Calculated properties

lithium orthogermanate (Li4GeO4) in P-1, (001) biaxial strain, ε = -1%; DFT (PBEsol); average volume per atom 9.7 Å^3/atom; vs measured: unstrained Li4GeO4 (Cmcm): volume 9.60 Å³/atom (diffraction)
NbMo3S4Se4 in P3m1, (0001) biaxial strain, ε = +4.5%; GFN1-xTB (tight binding) (remark: doubtful: it relaxed to a cell whose proportions differ from the given one's by over 8%); average volume per atom 19.7 Å^3/atom
ordered Zr0.5Hf0.5N in P4/mmm; DFT (r2SCAN); average volume per atom 11.8 Å^3/atom
cubic perovskite barium zirconium oxide, (110) biaxial strain, ε = +0.8%; rigid-ion Morse (force field); average volume per atom 14.9 Å^3/atom; vs measured: unstrained BaZrO3 (Pm-3m): volume 14.73 Å³/atom (diffraction)
GeGa2Se4 in R-3m; DFT (LDA); average volume per atom 21.5 Å^3/atom
In3P2As in C222; DFT (PBE); average volume per atom 27.3 Å^3/atom
ordered GeS0.8Se0.2 in I4/mmm; DFT (PBE); average volume per atom 21.3 Å^3/atom
tetragonal PbTiO3 in P4mm; revPBE+U; average volume per atom 14.9 Å^3/atom; vs measured: volume 12.67 Å³/atom (158 K, diffraction)
ordered In0.75Ga0.25P in R3m; DFT (r2SCAN); average volume per atom 24.3 Å^3/atom
PtNiSi2 in Pmn2_1, -1% axial strain in the [100] direction; DFT (PBEsol); average volume per atom 13.4 Å^3/atom
Zn3S2Te in P3m1, (0001) biaxial strain, ε = -1%; Stillinger-Weber (force field); average volume per atom 22.7 Å^3/atom
ordered Sc0.5Ga0.5N in Pmmn; MS2; average volume per atom 10.5 Å^3/atom
ordered Hf0.25Zr0.75Se2 in P-3m1, (0001) biaxial strain, ε = +0.8%; PBE+D3(BJ); average volume per atom 24.7 Å^3/atom
Y2O2Se in I4/mmm; DFT (LDA); average volume per atom 16.7 Å^3/atom
TaVSe5 in Pm; PET-OMat-S+D3(BJ) (machine-learned potential); average volume per atom 27.4 Å^3/atom
PbSi4CGe4 in R3m, 6 GPa; rev-vdW-DF2; average volume per atom 19.0 Å^3/atom
Fe3Ni in Pm-3m; EAM (force field); average volume per atom 11.6 Å^3/atom
Sn4SSe2Te in Pm; rev-vdW-DF2; average volume per atom 28.1 Å^3/atom
ordered Sn0.125Si0.875C in Cm, 6 GPa; DFT (r2SCAN); average volume per atom 10.7 Å^3/atom
dialuminum tritelluride (Al2Te3) in P6_1; PET-OMAD-S+D3(BJ) (machine-learned potential); average volume per atom 28.8 Å^3/atom
VRh3 in Pm-3m; SevenNet-0 (machine-learned potential); average volume per atom 13.9 Å^3/atom; vs measured: volume 13.66 Å³/atom (diffraction)
Ru2CoNiAl4 in Cmmm, (001) biaxial strain, ε = -1%; MACE-MPA-0 (machine-learned potential); average volume per atom 12.6 Å^3/atom
Ga7P6As in Imm2; MACE-MPA-0 (machine-learned potential); average volume per atom 21.2 Å^3/atom
In2AlAs3 in Pm, +2.4% uniaxial strain along [100]; DFT (PBEsol); average volume per atom 26.6 Å^3/atom
InLiO in P4/mmm, (001) biaxial strain, ε = -2.25%; DFT (LDA); average volume per atom 12.1 Å^3/atom
ordered Ge0.625Si0.375 in Cm, (001) biaxial strain, ε = +1%; Tersoff (force field); average volume per atom 21.9 Å^3/atom
HfTi2ZrN4 in P2/m; DFT (PBE); average volume per atom 10.8 Å^3/atom
Mg3Sb2 in P-3m1; MS2; average volume per atom 25.9 Å^3/atom; vs measured: volume 26.18 Å³/atom (diffraction)
YSc3In2N6 in Cm, -2.25% uniaxial strain along [100]; DFT (PBE); average volume per atom 12.5 Å^3/atom
Co3Pd in Pmmm; EAM (force field); average volume per atom 12.3 Å^3/atom
ZrSn3S8 in R-3m; MACE-MPA-0 (machine-learned potential); average volume per atom 24.2 Å^3/atom
rock-salt europous oxide; MACE-MPA-0 (machine-learned potential); average volume per atom 16.4 Å^3/atom; vs measured: volume 17.01 Å³/atom (diffraction)